First-principles data

Q: What does PBEsol give for Y3Pd2Pt4In3 (space group P-3m1)?
A: The mean atomic volume is 18.8 Å³/atom.

Q: What does r²SCAN give for K3SbS4 (space group I-43m)?
A: The mean atomic volume is 29.1 Å³/atom.
Experiment gives K3SbS4 (Cmc21) a volume of 29.12 Å³/atom (diffraction).

Task: estimate the HSE06 result for H2O2 (space group P41212).
Answer: mean atomic volume 8.8 Å³/atom
As measured, it has a volume of 8.24 Å³/atom (diffraction).

Task: estimate the r2SCAN+D4 result for HfSe2 (space group R-3m).
Answer: mean atomic volume 28.2 Å³/atom

Q: What does r²SCAN give for Zr4SnN2S (space group P-6m2)?
A: The mean atomic volume is 16.2 Å³/atom.

Q: What does r²SCAN give for PbSnF6 (space group R-3)?
A: The mean atomic volume is 13.5 Å³/atom.

Q: What does r²SCAN give for KLiPb2Te3 (space group R3m)?
A: The mean atomic volume is 34.1 Å³/atom.

Q: What does r²SCAN give for Rb2TlI2Br (space group P-3m1)?
A: The mean atomic volume is 39.1 Å³/atom.

Q: What does r2SCAN+rVV10 give for ZnBr3Cl (space group C2/c)?
A: The mean atomic volume is 30.7 Å³/atom.

Q: What does r²SCAN give for LiSrPt (space group Pnma)?
A: The mean atomic volume is 22.5 Å³/atom.

Q: What does r²SCAN give for BaMgSn (space group P4/nmm)?
A: The mean atomic volume is 33.3 Å³/atom.

Task: estimate the r²SCAN result for Rb2ZrO3 (space group Cmc21).
Answer: mean atomic volume 23.3 Å³/atom

Q: What does r²SCAN give for Li4Zn(CN2)C (space group P-6m2)?
A: The mean atomic volume is 10.8 Å³/atom.

Q: What does r²SCAN give for NaOCN (space group P63mc)?
A: The mean atomic volume is 13.9 Å³/atom.

Task: estimate the r2SCAN+rVV10 result for LiI (space group P63/mmc).
Answer: mean atomic volume 26.6 Å³/atom
Experimentally, LiI (Fm-3m) has a volume of 27.00 Å³/atom (diffraction).

Q: What does r²SCAN give for LiSr2SbO (space group P4/mmm)?
A: The mean atomic volume is 23.3 Å³/atom.